Calculated properties

MgBF4Br (space group P4_2/ncm, No. 138); DFT-r2SCAN; atomic volume: 15.7 Å³ per atom
Cs2LiVO4 (space group Cmc21); DFT-PBE; atomic volume: 19.8 Å³ per atom; vs observed: volume = 19.02 Å³/atom (diffraction)
AuCsSe (space group Cmcm, No. 63); DFT-PBE; atomic volume: 39.5 Å³ per atom; vs observed: volume = 35.34 Å³/atom (diffraction)
KTiF4 (space group P4/mmm); r2SCAN+rVV10; atomic volume: 16.4 Å³ per atom
Li4TiO4 (space group Cmcm); DFT-HSE06; atomic volume: 9.8 Å³ per atom
CdAg2GeS4 (space group Pmn2_1, No. 31); DFT-r2SCAN; atomic volume: 23.0 Å³ per atom
MnRe2V (space group Fm-3m, No. 225); DFT-r2SCAN; atomic volume: 13.7 Å³ per atom
BaMgSiS4 (space group I222); DFT-r2SCAN; atomic volume: 26.1 Å³ per atom
KB2H7 (space group Pmn21); DFT-PBE; atomic volume: 11.6 Å³ per atom
ZrLaAs (space group I4/mmm, No. 139), spin-restricted; DFT-r2SCAN; atomic volume: 24.9 Å³ per atom
AuGaBi (space group P4/nmm); DFT-PBE; atomic volume: 24.9 Å³ per atom
CrRuO4 (space group P-421m); r2SCAN+U; atomic volume: 10.2 Å³ per atom
Fe3AgSe5 (space group P1, No. 1); DFT-HSE06; atomic volume: 25.0 Å³ per atom
Al4Pt4Ce (space group P6_3/mmc, No. 194); DFT-r2SCAN; atomic volume: 17.7 Å³ per atom
Li2B2O3F2 (space group Ccc2, No. 37); DFT-r2SCAN; atomic volume: 9.4 Å³ per atom
Li4BeN2 (space group R-3m); DFT-PBE; atomic volume: 9.4 Å³ per atom
Lu2SeF4 (space group P4/mbm); DFT-r2SCAN; atomic volume: 17.6 Å³ per atom
W3TaC (space group P4/nmm, No. 129); DFT-r2SCAN; atomic volume: 14.1 Å³ per atom
LaB3O6 (space group R3, No. 146); DFT-HSE06; atomic volume: 8.7 Å³ per atom; vs observed: LaB3O6 (C2/c): volume = 10.60 Å³/atom (diffraction)
ZrScAgSe4 (space group Imma, No. 74); DFT-PBE; atomic volume: 25.6 Å³ per atom
CrBe4Al (space group R3m); DFT-PBEsol; atomic volume: 9.3 Å³ per atom
Pt3Na2Si5 (space group Ibam, No. 72); DFT-r2SCAN; atomic volume: 16.8 Å³ per atom
Hf4B2O11 (space group C2, No. 5); DFT-PBE; atomic volume: 12.9 Å³ per atom
CdNaF3 (space group Pna2_1, No. 33); DFT-r2SCAN; atomic volume: 13.7 Å³ per atom